## lambda-PrBO3, (102) slab
r2SCAN meta-GGA results
surface formation energy: 0.93 J m⁻²

## B1 YN, interstitial H atom
the study of a defect (r²SCAN, against HSE06's band edges) results
formation energy of the defect with the Fermi level at mid-gap, under growth conditions that favour it: 0.52 eV

## magnesium titanium nitride (MgTi2N3) (Immm), (001) slab, sites: 1
RPA, on RPBE's structures results
E_ads(H) from the RPA: 0.44 eV

## iron boride (FeB) (I41/amd)
r2SCAN meta-GGA results
mass per unit volume: 6.78 g/cm3
ΔE vs. competing phases: 8 meV/atom
atomization energy per atom: 5.69 eV atom⁻¹
electronic DOS g(E_F): 0.42 per eV per atom
experiment: FeB (Pnma): density 6.75 g/cm³

## barium mercury telluride (BaHgTe2) (Pa-3)
HSE06 hybrid DFT results
theoretical smallest valence-to-conduction band separation at the same k-point: 2.88 eV

## ordered HfTa0.5Nb0.5C2 (P2/m), (10-1) slab
r2SCAN meta-GGA results
surface formation energy: 1.74 J m⁻²

## B2TeF6 (P3121)
r²SCAN+rVV10 results
formation enthalpy: -2.63 eV atom⁻¹

## SrBiAlTiO6 (R3)
HSE06 hybrid DFT results
theoretical band gap: 3.77 eV

## FeIr3 (Pm-3m)
r2SCAN meta-GGA results
maximum local magnetic moment: 3.21 Bohr magnetons
magnetization: 0.00 T
absolute spin polarisation at the Fermi level: 0.00 %
energy change from FM to the most stable non-FM ordering: -53 meV per magnetic atom

## gallium molybdenum telluride (Ga3Mo4Te11) (P321)
HSE06 hybrid DFT results
theoretical smallest valence-to-conduction band separation at the same k-point: 1.47 eV
theoretical SOC-corrected band gap: 1.29 eV

## CaSi4O9 (P-1)
r2SCAN meta-GGA results
mean atomic volume: 13.5 A^3/atom

## barium strontium titanium oxide (Ba2SrTi2O7) (R-3m)
r2SCAN meta-GGA results
magnetic moment: 0.00 Bohr magnetons per atom

## Ag2HgGeS4 (Pc)
r2SCAN meta-GGA results
r2SCAN high-frequency relative permittivity: 7.34

## GePH (R3m)
HSE06+D3 results
mean atomic volume: 17.4 A^3/atom

## Al3TeS2 (Cm)
r2SCAN meta-GGA results
mean atomic volume: 26.2 A^3/atom

## Pd3AuS4 (P2/m)
r2SCAN meta-GGA results
mean atomic volume: 19.6 A^3/atom

## YPO4 (P21/c), N on O's site
the study of a defect (r²SCAN, against HSE06's band edges) results
formation energy of the defect with the Fermi level at mid-gap, under growth conditions that favour it: 1.10 eV

## intermetallic ScCu4Zn (F-43m)
r2SCAN meta-GGA results
average energy of a set of vacancies: 1.30 eV

## Zn5Al18O32 (P-42m)
HSE06 hybrid DFT results
magnetic moment: 0.00 Bohr magnetons per atom

## Zn2Ni(BF4)2F6 (R-3)
HSE06 hybrid DFT results
theoretical smallest valence-to-conduction band separation at the same k-point: 3.30 eV

## zinc aluminum telluride (ZnAl2Te4) (P-421m)
derived from HSE06, and from the study of doping limits (r²SCAN, against HSE06's band edges) results
Fermi energy range ΔE_F between the two doping limits: 0.90 eV

## Sr3YAlNb4SiO14 (P21), interstitial H atom
r²SCAN, against HSE06's band edges results
donor depth below E_c: 2.14 eV
acceptor ionization energy: 0.20 eV
deepest defect energy level (above the VBM or below the CBM, whichever is closer): 0.20 eV
formation energy of H_i⁺ at the VBM: 1.17 eV

## Mg3Ge2Te2 (P-3m1)
r²SCAN+rVV10 results
theoretical band gap: 0.00 eV

## intermetallic Pd3Tl (Pm-3m)
r2SCAN meta-GGA results
mean atomic volume: 16.6 A^3/atom
experiment: Pd3Tl (I4/mmm): volume 16.11 Å³/atom (diffraction)

## Ca2La2NiO6(O2) (P21/c)
r2SCAN meta-GGA results
mean atomic volume: 12.8 A^3/atom

## aluminum niobium oxide (AlNb3O6) (P6322)
r2SCAN meta-GGA results
magnetic moment: 0.00 Bohr magnetons per atom

## platinum silver fluoride (Pt4Ag6F) (P2/m)
DFT (PBEsol) results
formation enthalpy: -0.12 eV atom⁻¹

## Sc5Ta2C6Br (R-3m), face: (0 1 14)
r2SCAN meta-GGA results
relative area of the most exposed facet family in the Wulff construction: 66 %
particle elongation (Gibbs–Wulff construction): 1
ECS sphericity: 0.61
energy of formation of a 5 nm nanocrystal: -0.784 eV atom⁻¹
fraction of the equilibrium crystal shape covered by {0 1 14} faces: 34 %

## magnesium indium gallium sulfide (MgInGaS4) (P4122)
r2SCAN meta-GGA results
formation enthalpy: -1.03 eV atom⁻¹

## Zr2N2Te (P-3m1), (01-12) slab
r2SCAN meta-GGA results
surface formation energy: 0.82 J m⁻²

## strontium copper fluoride (SrCuF4) (Pnma)
r²SCAN+rVV10 results
bulk modulus B: 58 GPa

## magnesium molybdenum oxide (MgMo2O7) (Pa-3)
r2SCAN meta-GGA results
rigidity modulus: 22 GPa
elastic modulus (E): 53 GPa